Benchmark for C22H10O4 (P-1)

### Volume
| source | value | notes |
|---|---|---|
| expt. | 10.35 Å³/atom | 113 K, diffraction |
| r²SCAN+rVV10 | 9.92 Å³/atom | calculated |